Calculated properties

PBEsol gives tetragonal Ga3AlAs4 (P-4m2, #115) a volume per atom of 23 A^3/atom.
In experiments on CdS (P63mc), the formation enthalpy is -161.9 kJ/mol, or -0.839 eV/atom (single crystal, 298 K). PBE+D3(BJ) gives hexagonal CdS a ΔE_f of -0.7 eV/atom.
optB86b-vdW predicts that hexagonal WS2 (P63/mmc, #194) (+2.4% biaxial strain in the (0001) plane) has a lowest q = 0 optical phonon frequency ν_opt (minus sign if imaginary) of 24.39 1/cm.
PET-MAD-S 1.6 (machine-learned potential) gives In3AlAs4 (R3m) (-2.4% biaxial strain in the (0001) plane) an energy relative to the unstrained structure of 12.16 meV/atom and a mean in-plane stress σ_∥ (positive = tensile) of -3.128 GPa.
PBEsol predicts that Ti2TaVO8 (Pmm2) has a net magnetic moment μ of 0.1 μB/atom.
PBEsol predicts that L21 ZnCo2Ge (on the lattice of FeCo2Ge) has a mean carrier speed at the Fermi energy of 2.667 10⁵ m/s and a largest on-site spin moment of 0.091 Bohr magnetons.
PBEsol0 gives orthorhombic Al4As3Sb (Pmm2, #25) a computed VBM–CBM gap of 2.2 eV.
r2SCAN+D3(BJ) predicts that trigonal Li2CuClBr2 (P3m1, #156) has a computed VBM–CBM gap of 2.8 eV.
SevenNet-0+D3(BJ) (machine-learned potential) gives LiKTa2O6 (R3) a ΔE_f of -2.7 eV/atom.
LDA predicts that hexagonal Al2SeS (P-6m2, #187) has a harmonic average of the effective mass of holes over crystal directions of 0.473 m₀.
PBEsol+SOC gives monoclinic Ta4WTi2C7 (Cm, #8) (-2.4% biaxial strain in the (001) plane) (remark: doubtful: the average over energy may be far from the value at the Fermi level itself, and can even change the other way) an electronic density of states near the Fermi level (within about 0.4 eV) of 0.321 states/eV per atom.
PBE+D3(BJ) gives monoclinic In2GaSe2S (Cm, #8) (+2.4% biaxial strain in the (100) plane) an energy relative to the unstrained structure of 4.509 meV/atom and a mean in-plane stress σ_∥ (positive = tensile) of 1.200 GPa.
PBE predicts that ZrSiGe2 (P-4m2) (remark: without LO-TO splitting) has a top zone-centre optical mode of 314 1/cm.
PBE gives tetragonal TaNbC2 (P4/mmm, #123) a volume per atom of 11 A^3/atom.
PBEsol predicts that rhombohedral Bi2MnFeO6 (R3, #146) (+3% biaxial strain in the (0001) plane) (remark: doubtful) has an energy relative to the unstrained structure of 15.34 meV/atom.
PBEsol predicts that BeCdSi2P4 (I-4) (at 16 GPa) has a volume per atom of 16 A^3/atom.
In experiments on ZnTe (F-43m), the band gap is 2.39 eV (2 K). GW (G₀W₀@PBE) gives ZnTe (F-43m) a computed minimum direct band gap of 2.143 eV.
PBEsol predicts that hexagonal Mn3Fe3SnGe (P-6m2, #187) (at 10 GPa) has a lattice parameter along the a axis of 5.139 angstrom, a cell parameter along the c axis of 4.101 angstrom, a density of 9.273 g/cc, an average nearest-neighbor distance ⟨d_NN⟩ of 2.458 angstrom, a smallest first-neighbour distance of germanium of 2.560 angstrom and a d_max from Ge to its first coordination shell of 2.572 angstrom.
Experimentally, GdN (Fm-3m) has a volume of 15.62 Å³/atom (diffraction). r²SCAN gives cubic GdN (Fm-3m, #225) a volume per atom of 15 A^3/atom.
r²SCAN predicts that Li4Co3OF8 (Cm) (+1% biaxial strain in the (100) plane) has a net magnetic moment μ of 0.6 μB/atom.
PET-OMAD-S (machine-learned potential) predicts that trigonal CdHgZn6S8 (P3m1, #156) has a volume per atom of 21 A^3/atom.
GFN1-xTB (tight binding) gives rhombohedral WRu11 (R32, #155) a lowest q = 0 optical phonon frequency ν_opt (minus sign if imaginary) of 102.7 1/cm.
Measurements on unstrained Cu2O (Pn-3m) find a highest zone-centre phonon of 79 meV (Γ4- (Γ15-) mode). PBEsol predicts that cuprite (Cu2O) (-1.5% biaxial strain in the (001) plane) (remark: without LO-TO splitting) has a top zone-centre optical mode of 669 1/cm.
PBEsol gives monoclinic CsRbSnBr3I3 (C2, #5) a harmonic average of the effective mass of holes over crystal directions of 0.859 m₀.
PBE gives monoclinic Ti2NiCu (P21/m, #11) (+1.5% uniaxial strain along [001], other dimensions held) an electronic density of states near the Fermi level (within about 0.2 eV) of 0.673 states/eV per atom.
TPSS predicts that monoclinic NaLiAl2O4 (Pc, #7) has an electron band mass of 0.44 m₀.
PET-OMAD-S (machine-learned potential) predicts that monoclinic Hf2ZrTiN4 (Cm, #8) (+1.5% biaxial strain in the (010) plane) has an energy relative to the unstrained structure of 6.907 meV/atom and a mean in-plane stress σ_∥ (positive = tensile) of 6.637 GPa.
PET-MAD-S 1.6 (machine-learned potential) gives monoclinic Pb2GeSiO8 (C2/m, #12) a B_0 of 197 GPa.
rSCAN gives rhombohedral AgAsO3 (R3m, #160) an electron band mass of 0.33 m₀.
r2SCAN+D3(BJ) gives hexagonal HgZnS2 (P63mc, #186) a computed VBM–CBM gap of 0.9 eV.
When unstrained SiC (cubic, F-43m) is measured, the smallest direct gap is 6.0 eV (300 K). GW (G₀W₀@PBE) gives 4H-SiC (+0.5% biaxial strain in the (0001) plane) a computed minimum direct band gap of 4.298 eV.
PBE+D3(BJ) gives rhombohedral NiClI (R3m, #160) a volume per atom of 24 A^3/atom.